Calculated properties

Crystal  Space group  System  Method  Formation enthalpy [eV per atom]  experiment
3R-copper indium oxide  -  -  optB86b-vdW  -1.24  -
fluorite terbium dioxide  Fm-3m, no. 225  4f electrons in the valence  PBEsol+U  -2.79  formation enthalpy = -971.4 kJ/mol (powder, solution calorimetry on a series of terbium oxides)
cubic GdAl2  Fd-3m, no. 227  -  revPBE  -0.52  -
Ba4Au3Ge20  Pm-3n  -  r2SCAN+D4  -0.36  -
zinc-blende indium phosphide  -  -  HSE  -0.35  formation enthalpy = -0.39 eV/atom (298 K, thermochemical tables)
trigonal EuMg2Sb2  P-3m1, no. 164  -  GGA-PBEsol  -0.75  -
MgZn2-type HfMn2  -  -  r2SCAN+D3  -0.21  formation enthalpy = -60.9 kJ/mol, or -0.2104 eV/atom (powder, high-temperature direct synthesis calorimetry)
Cs2SO4  Pnma  -  vdW-DF3-opt2  -2.02  formation enthalpy = -339.4 kcal/mol (298 K)
trigonal Cr2N (dichromium nitride)  P-31m, no. 162  -  PET-OMATPES (a learned potential that was trained on r2SCAN), at its own relaxed structure and not DFT's  -0.43  formation enthalpy = -30.8 kcal/mol (298.15 K, combustion calorimetry)
tetragonal NdB4 (neodymium tetraboride)  P4/mbm, no. 127  -  GGA-PBEsol  -0.58  formation enthalpy = -266 kJ/mol (give or take 0.016, at 298 K)
monoclinic zinc diarsenide  -  -  BEEF-vdW  -0.15  formation enthalpy = -7.6 kcal/mol (298 K)
triclinic copper tungstate  -  -  r2SCAN+rVV10, corrected for spin-orbit coupling  -1.82  formation enthalpy = -1105 kJ/mol (298 K)